First-principles data

In the lab, BN (hexagonal (h-BN), P63/mmc) shows a smallest direct gap of 6.4 eV (film, 300 K, photocurrent spectroscopy). BN (P-6m2) (-2.4% equibiaxial strain in (0001), other strain components zero) was studied in DFT (LDA), where its calculated lowest direct bandgap equals 4.457 eV.
Within DFT-PBEsol, thenardite (Na2SO4) is found to have a calculated energy band gap of 4.94 eV.
Within DFT-r2SCAN, Sn2Si4CGe5 (Cm) is found to have a volume per atom of 21.4 Å^3/atom.
Within DFT-PBE, SnMgO2 (Imma) (remark: doubtful) is found to have a directional harmonic mean hole mass ⟨1/mh*⟩⁻¹ of 1.242 m_0.
In experiments on LuLaO3 (Pnma), the optical gap is 5.6 eV (at an unstated temperature, on a single crystal). LuLaO3 (P3m1) (uniaxial strain ε = -1% along [0001]) was studied in PBE0@PBE (remark: doubtful: the k-points may have missed a band edge, or a crossing of bands), where its calculated energy band gap equals 6.80 eV.
HfW2Mo3C6 (P3m1) was studied in DFT-r2SCAN, where its calculated energy band gap equals 0.00 eV.
Within DFT-PBEsol, Ga2NAs (P-4m2) is found to have a Hill-averaged shear modulus GH of 39.45 GPa, a polycrystalline Young's modulus (Hill) of 105.2 GPa, an elastic modulus C11 of 133.2 GPa, an elastic modulus C12 of 104.9 GPa, an elastic modulus C13 of 79.49 GPa and an elastic modulus C33 of 150.0 GPa.
Within DFT-r2SCAN, a two-dimensional structure of WSSe (uniaxial strain of +1.5% parallel to the shortest primitive vector, no Poisson relaxation) (remark: doubtful) is found to have a valence band maximum below the vacuum level of 5.28 eV.
Within DFT-r2SCAN, Y4Sb2Te3 (P-43m) (4 GPa) is found to have a volume per atom of 36.5 Å^3/atom.
Within DFT-r2SCAN, AgCaAs (P63/mmc) (uniaxial strain ε = +3% along [11-20]) is found to have an E_strain of 6.098 meV atom⁻¹ and a uniaxial tensile stress (negative in compression) of 2.970 GPa.
Within MACE-MPA-0 (machine-learned potential), Cu2HfSc (P4/mmm) (+1% axial strain along [100] at fixed cross-section) is found to have a lowest optical-branch frequency at the BZ center (negative for an imaginary mode) of 94.30 1/cm.
Measurements on unstrained Ga2HgS4 (I-4) find a volume of 22.21 Å³/atom (diffraction). Within DFT-PBE, defect chalcopyrite Ga2HgS4 (uniaxial strain ε = -1% along [001]) is found to have a volume per atom of 23.9 Å^3/atom.
VNb2Hf2N5 (I4/mmm) was studied in PW91 (remark: doubtful: it includes the strain energy of another functional's geometry), where its enthalpy of formation equals -1.50 eV/atom.
ZnMgTe2 (P3m1) was studied in MACE-MPA-0 (machine-learned potential), where its enthalpy of formation equals -0.69 eV/atom.
Within BLYP, Ni2PCl (P-4m2) is found to have a calculated energy band gap of 0.00 eV.
Cr2HF (P-4m2) (1.5 GPa) was studied in DFT-PBE (remark: not the ground state), where its relative volume variation equals -2.242 %.